{"formula": "CoNi3Ag2", "sg": "P2/m, no. 10", "xc": "r2SCAN", "density [g/cm³]": 9.634, "mean distance to the nearest neighbour [Å]": 2.469, "lattice constant a [Å]": 4.383, "lattice constant b [Å]": 2.731, "lattice constant c [Å]": 6.576, "β of the conventional cell [°]": 99.33}
{"formula": "ordered Cs0.5K1.5AuBi", "sg": "Pm, no. 6", "xc": "r2SCAN", "density [g/cm³]": 5.810, "mean distance to the nearest neighbour [Å]": 3.153, "lattice constant a [Å]": 6.459, "lattice constant b [Å]": 6.958, "lattice constant c [Å]": 7.161, "β of the conventional cell [°]": 109.4}
{"formula": "RhPt", "sg": "P4/nmm", "xc": "r2SCAN", "density [g/cm³]": 17.04, "mean distance to the nearest neighbour [Å]": 2.685, "lattice constant a [Å]": 2.730, "lattice constant c [Å]": 7.790, "mean distance from the Rh site to its 12 nearest neighbours [Å]": 2.707}
{"formula": "α-MoO3", "sg": "Pnma, no. 62", "xc": "PBEsol", "density [g/cm³]": 4.593, "mean distance to the nearest neighbour [Å]": 1.893, "lattice constant a [Å]": 5.360, "lattice constant b [Å]": 7.413, "lattice constant c [Å]": 5.239, "mean distance from the Mo site to its 6 nearest neighbours [Å]": 1.895, "experiment": "density 4.632 g/cm³, a = 13.853, b = 3.696, c = 3.961 Å (293 K, diffraction, on the paper's own axes)"}
{"formula": "ordered AgIn0.5Ga0.5Te0.5Se1.5", "sg": "P1, no. 1", "xc": "HSE06", "density [g/cm³]": 5.653, "mean distance to the nearest neighbour [Å]": 2.538, "lattice constant a [Å]": 6.146, "lattice constant b [Å]": 6.233, "lattice constant c [Å]": 7.266, "mean distance from In to its 4 nearest neighbours [Å]": 2.656}
{"formula": "Ta2NbPtS8", "sg": "Pmm2, no. 25", "xc": "r2SCAN+D3(BJ)", "density [g/cm³]": 6.430, "mean distance to the nearest neighbour [Å]": 2.437, "lattice constant a [Å]": 3.387, "lattice constant b [Å]": 12.16, "lattice constant c [Å]": 5.684, "mean distance from the Pt site to its 6 nearest neighbours [Å]": 2.496}
{"formula": "PbGe2Si5", "sg": "R3m, no. 160", "xc": "r2SCAN", "density [g/cm³]": 4.473, "mean distance to the nearest neighbour [Å]": 2.403, "lattice constant a [Å]": 4.002, "lattice constant c [Å]": 39.56, "mean distance from the Pb site to its 4 nearest neighbours [Å]": 2.587}
{"formula": "PbLaAgSeTe2", "sg": "Cmcm", "xc": "HSE06", "density [g/cm³]": 7.233, "mean distance to the nearest neighbour [Å]": 2.883, "lattice constant a [Å]": 4.451, "lattice constant b [Å]": 14.62, "lattice constant c [Å]": 11.12, "mean distance from the Pb site to its 9 nearest neighbours [Å]": 3.489}
{"formula": "LiYSe2", "sg": "R-3m, no. 166", "xc": "PBEsol", "density [g/cm³]": 4.738, "mean distance to the nearest neighbour [Å]": 2.804, "lattice constant a [Å]": 4.010, "lattice constant c [Å]": 19.16, "mean distance from the Se site to its 6 nearest neighbours [Å]": 2.812}
{"formula": "ordered HgS0.5Se0.5", "sg": "Pmc2_1, no. 26", "xc": "r2SCAN", "density [g/cm³]": 7.656, "mean distance to the nearest neighbour [Å]": 2.595, "lattice constant a [Å]": 4.277, "lattice constant b [Å]": 7.417, "lattice constant c [Å]": 7.004, "mean distance from the Hg site to its 4 nearest neighbours [Å]": 2.624}
{"formula": "Pb2SiO4", "sg": "I4/mmm, no. 139", "xc": "r2SCAN", "density [g/cm³]": 9.218, "mean distance to the nearest neighbour [Å]": 2.025, "lattice constant a [Å]": 3.693, "lattice constant c [Å]": 13.38, "mean distance from the Pb site to its 9 nearest neighbours [Å]": 2.675, "experiment": "Pb2SiO4 (P2/m): density 7600 kg/m³"}
{"formula": "AgSbS", "sg": "Pmn21", "xc": "PBEsol", "density [g/cm³]": 6.452, "mean distance to the nearest neighbour [Å]": 2.482, "lattice constant a [Å]": 3.799, "lattice constant b [Å]": 5.406, "lattice constant c [Å]": 6.558, "mean distance from the Ag site to its 6 nearest neighbours [Å]": 2.702}
{"formula": "Ti4Se5", "sg": "I4/m", "xc": "r2SCAN", "density [g/cm³]": 5.722, "mean distance to the nearest neighbour [Å]": 2.541, "lattice constant a [Å]": 8.143, "lattice constant c [Å]": 5.132, "mean distance from the Se site to its first shell of neighbours [Å]": 2.604}
{"formula": "MoAu2Ag", "sg": "P4/mmm, no. 123", "xc": "PBEsol", "density [g/cm³]": 15.24, "mean distance to the nearest neighbour [Å]": 2.793, "lattice constant a [Å]": 2.793, "lattice constant c [Å]": 8.346, "mean distance from the Au site to its 12 nearest neighbours [Å]": 2.847}
{"formula": "Sn2Cd3SSe4", "sg": "R3m", "xc": "PBEsol", "density [g/cm³]": 6.568, "mean distance to the nearest neighbour [Å]": 2.825, "lattice constant a [Å]": 4.057, "lattice constant c [Å]": 49.08, "mean distance from the Cd site to its 6 nearest neighbours [Å]": 2.813}
{"formula": "B5Al3P5As3", "sg": "P3m1, no. 156", "xc": "r2SCAN", "density [g/cm³]": 3.428, "mean distance to the nearest neighbour [Å]": 2.086, "lattice constant a [Å]": 3.482, "lattice constant c [Å]": 23.75, "mean distance from the B site to its 4 nearest neighbours [Å]": 2.089}
{"formula": "ZnSc2GeN4", "sg": "I-4, no. 82", "xc": "HSE06", "density [g/cm³]": 4.586, "mean distance to the nearest neighbour [Å]": 1.955, "lattice constant a [Å]": 4.685, "lattice constant c [Å]": 9.368, "mean distance from the Ge site to its 4 nearest neighbours [Å]": 1.878}
{"formula": "BaGeO3", "sg": "P2_12_12_1, no. 19", "xc": "PBEsol", "density [g/cm³]": 5.120, "mean distance to the nearest neighbour [Å]": 1.924, "lattice constant a [Å]": 4.566, "lattice constant b [Å]": 5.702, "lattice constant c [Å]": 12.85, "mean distance from Ge to its 4 nearest neighbours [Å]": 1.775, "experiment": "BaGeO3 (hexagonal): density 4.73 g/cm³"}
{"formula": "Ca2La2Zn", "sg": "Cmcm, no. 63", "xc": "r2SCAN", "density [g/cm³]": 4.133, "mean distance to the nearest neighbour [Å]": 3.277, "lattice constant a [Å]": 5.416, "lattice constant b [Å]": 23.96, "lattice constant c [Å]": 5.243, "mean distance from Ca to its 12 nearest neighbours [Å]": 3.710}
{"formula": "KNO3", "sg": "Pmmn, no. 59", "xc": "HSE06", "density [g/cm³]": 2.309, "mean distance to the nearest neighbour [Å]": 1.564, "lattice constant a [Å]": 5.501, "lattice constant b [Å]": 5.505, "lattice constant c [Å]": 4.800, "mean distance from the K site to its 16 nearest neighbours [Å]": 3.137, "experiment": "KNO3 (Pnma): density 2.1 g/cm³ (298 K)"}
{"formula": "ordered Ba0.5Ca0.5Ag2S2", "sg": "C2/m, no. 12", "xc": "r2SCAN", "density [g/cm³]": 5.432, "mean distance to the nearest neighbour [Å]": 2.697, "lattice constant a [Å]": 15.90, "lattice constant b [Å]": 4.299, "lattice constant c [Å]": 7.455, "β of the conventional cell [°]": 117.8}
{"formula": "Sc2SnSb", "sg": "R-3m, no. 166", "xc": "r2SCAN", "density [g/cm³]": 5.387, "mean distance to the nearest neighbour [Å]": 2.926, "lattice constant a [Å]": 4.009, "lattice constant c [Å]": 21.95, "mean distance from the Sb site to its 6 nearest neighbours [Å]": 2.902}
{"formula": "RuPd", "sg": "P4/nmm, no. 129", "xc": "r2SCAN", "density [g/cm³]": 12.11, "mean distance to the nearest neighbour [Å]": 2.638, "lattice constant a [Å]": 2.708, "lattice constant c [Å]": 7.758, "mean distance from the Pd site to its 12 nearest neighbours [Å]": 2.762}
{"formula": "ordered Rb2NaAs0.5P0.5", "sg": "P-6m2, no. 187", "xc": "r2SCAN", "density [g/cm³]": 2.936, "mean distance to the nearest neighbour [Å]": 3.344, "lattice constant a [Å]": 5.364, "lattice constant c [Å]": 11.21, "mean distance from the Rb site to its 11 nearest neighbours [Å]": 3.634}
{"formula": "AgYS2", "sg": "I4_1/amd, no. 141", "xc": "r2SCAN", "density [g/cm³]": 4.930, "mean distance to the nearest neighbour [Å]": 2.728, "lattice constant a [Å]": 5.436, "lattice constant c [Å]": 11.89, "mean distance from the Ag site to its 6 nearest neighbours [Å]": 2.889}
{"formula": "Ba3AlN3", "sg": "P6_3/m, no. 176", "xc": "r2SCAN", "density [g/cm³]": 4.918, "mean distance to the nearest neighbour [Å]": 2.198, "lattice constant a [Å]": 8.163, "lattice constant c [Å]": 5.629, "mean distance from the Al site to its 3 nearest neighbours [Å]": 1.842}
{"formula": "BaSrAuP", "sg": "F-43m", "xc": "r2SCAN", "density [g/cm³]": 6.566, "mean distance to the nearest neighbour [Å]": 3.338, "lattice constant a [Å]": 7.709, "mean distance from the P site to its 8 nearest neighbours [Å]": 3.338}
{"formula": "Ga7As6Sb", "sg": "R3m, no. 160", "xc": "r2SCAN", "density [g/cm³]": 5.326, "mean distance to the nearest neighbour [Å]": 2.463, "lattice constant a [Å]": 4.056, "lattice constant c [Å]": 69.55, "mean distance from the Ga site to its 4 nearest neighbours [Å]": 2.485}
{"formula": "ordered Mg0.5Hg0.5Te", "sg": "Pmn2_1, no. 31", "xc": "HSE06", "density [g/cm³]": 6.248, "mean distance to the nearest neighbour [Å]": 2.771, "lattice constant a [Å]": 4.277, "lattice constant b [Å]": 8.689, "lattice constant c [Å]": 6.867, "mean distance from the Te site to its first shell of neighbours [Å]": 2.902}
{"formula": "TiHfCN", "sg": "Pmm2, no. 25", "xc": "r2SCAN", "density [g/cm³]": 9.212, "mean distance to the nearest neighbour [Å]": 2.241, "lattice constant a [Å]": 2.786, "lattice constant b [Å]": 3.082, "lattice constant c [Å]": 5.299, "mean distance from the Hf site to its 6 nearest neighbours [Å]": 2.276}
{"formula": "Y2Ni2Cu", "sg": "Immm, no. 71", "xc": "PBEsol", "density [g/cm³]": 6.902, "mean distance to the nearest neighbour [Å]": 2.578, "lattice constant a [Å]": 4.111, "lattice constant b [Å]": 5.225, "lattice constant c [Å]": 8.037, "mean distance from the Ni site to its 10 nearest neighbours [Å]": 2.729}
{"formula": "Ti4GaGe", "sg": "P-6m2, no. 187", "xc": "r2SCAN", "density [g/cm³]": 5.866, "mean distance to the nearest neighbour [Å]": 2.623, "lattice constant a [Å]": 4.491, "lattice constant c [Å]": 5.409, "mean distance from the Ge site to its 11 nearest neighbours [Å]": 2.792}